Calculated properties

Compound	Symmetry	System	Theory	Remark	Result	measured
trigonal PtNi₂	P-3m1, #164	cell parameters taken from CoNi₂	PBEsol+DMFT	-	largest lasting magnetic moment of any d shell in the paramagnetic regime 0.263 Bohr magnetons; largest instantaneous d-electron local moment 1.017 Bohr magnetons; quasiparticle mass enhancement factor m*/mb 1.785	-
cubic Fe₃PtO	Pm-3m, #221	parallel spins	DFT (LDA)	-	average volume per atom 11 Å³ per atom	-
C2H6O6	P21/c	at 6 GPa	DFT (LDA)	-	effective mass of electrons 4.33 mₑ	-
CoCu	P-3m1	at 5 GPa	PET-OMat-S (machine-learned potential)	-	average volume per atom 11 Å³ per atom	-
triclinic RuCo₃NiAg₃	P1, #1	P1 configuration, 47% heteroatomic pairs	DFT-HSE06	-	calculated Eg 0.0 eV	-
tetragonal BaTa₇O₉	P4/mmm, #123	-	rSCAN	doubtful: it includes the strain energy of another functional's geometry	ΔEf -2.5 eV atom⁻¹	-
hexagonal CrMoP₂	P-6m2, #187	P-6m2 configuration, 19% heteroatomic pairs	DFT-HSE06	-	calculated Eg 0.0 eV	-
monoclinic Ti₅Co₂	C2/c, #15	under uniaxial strain of +2% in the [010] direction	r2SCAN+rVV10	-	calculated Eg 0.0 eV	-
cyclododecasulfur (S)	-	under biaxial strain of +2.4% in the (010) plane	vdW-DF3-opt2	-	calculated lowest direct band-gap energy E_dir 2.210 eV	-
Mn2SiGe	P21	-0.8% biaxial strain in the (001) plane	DFT-HSE06	-	net magnetization 1.2 μB/atom	unstrained MnSi0.5Ge0.5 (alloy, B20 cubic chiral, P213): saturation moment per atom = 0.5 μB (high-field magnetization)
monoclinic Ru₂Co₃Pd₂	C2/m, #12	-	PBEsol+DMFT	-	largest lasting magnetic moment of any d shell in the paramagnetic regime 1.125 Bohr magnetons; largest instantaneous d-electron local moment 1.736 Bohr magnetons; quasiparticle mass enhancement factor m*/mb 2.113	-
tetragonal Zn₇CuO₈	P4/mmm, #123	under biaxial strain of +1% in the (110) plane	PBEsol+DMFT	-	largest lasting magnetic moment of any d shell in the paramagnetic regime 0.926 Bohr magnetons; largest instantaneous d-electron local moment 0.964 Bohr magnetons	-
tetragonal Pb₂AlTaO₆	P4/mmm, #123	P4/mmm configuration, 33% heteroatomic pairs	DFT (LDA)	doubtful: it includes the strain energy of another functional's geometry	total energy with respect to the Fm-3m-ordered phase 10.98 meV/atom	-
diamond-cubic Ge	Fd-3m	-	DFT-PBEsol	-	bulk elastic modulus 67 GPa	bulk modulus = 77 GPa (diamond structure, single crystal)
hexagonal TiCr₂AlC₂	P6₃/mmc, #194	at a pressure of 10 GPa	DFT-PBEsol	-	density of electronic states g(E) within roughly 0.4 eV on either side of the Fermi level 0.686 states/eV per atom; spin polarization ratio near the Fermi energy 3.33 %; maximum site-projected spin moment 0.179 Bohr magnetons	-
trigonal Sr₂SnTe₃	P-3m1, #164	cell parameters taken from Ca₂SnTe₃	MACE-MPA-0 (machine-learned potential)	-	bulk elastic modulus 49 GPa	-